In experiments on Si2N2O (Cmc21), the volume is 11.70 Å³/atom (diffraction). monoclinic Si₂N₂O (space group Cc, monoclinic) was studied in r²SCAN, where its mean atomic volume equals 11.2 Å3/atom.
Experimentally, CaGa2Al2 (I4/mmm) has a volume of 20.16 Å³/atom (diffraction). tetragonal CaGa₂Al₂ (space group P4/nmm, tetragonal) was studied in r2SCAN+SOC, where its mean atomic volume equals 20.1 Å3/atom.
CdHgSeTe (space group Pm) (-1.6% uniaxial strain along [001]) was studied in HSE06, where its mean atomic volume equals 32.0 Å3/atom.
Within PET-MAD-S 1.6 (machine-learned potential), trigonal SrZrF₆ (space group P312, trigonal) is found to have a frequency of the lowest Γ-point optical mode (negative values denote imaginary frequencies) of 65.13 1/cm.
Within r2SCAN+SOC, orthorhombic Zr₂BC (space group Amm2, orthorhombic) is found to have a mean atomic volume of 12.7 Å3/atom.
MgY2In (space group Fm-3m) was studied in HSE06, where its D(E) averaged from about 0.2 eV below to about 0.2 eV above EF equals 0.491 states/eV per atom and its mean Fermi velocity ⟨vF⟩ equals 4.399 10⁵ m/s.
Within vdW-DF3-opt2, trigonal HgGaSTe (space group P3̄m1, trigonal) is found to have a ΔEf of -0.29 eV/atom.
monoclinic YNbS₄ (space group P2/c, monoclinic) was studied in r2SCAN+SOC, where its mean atomic volume equals 21.8 Å3/atom.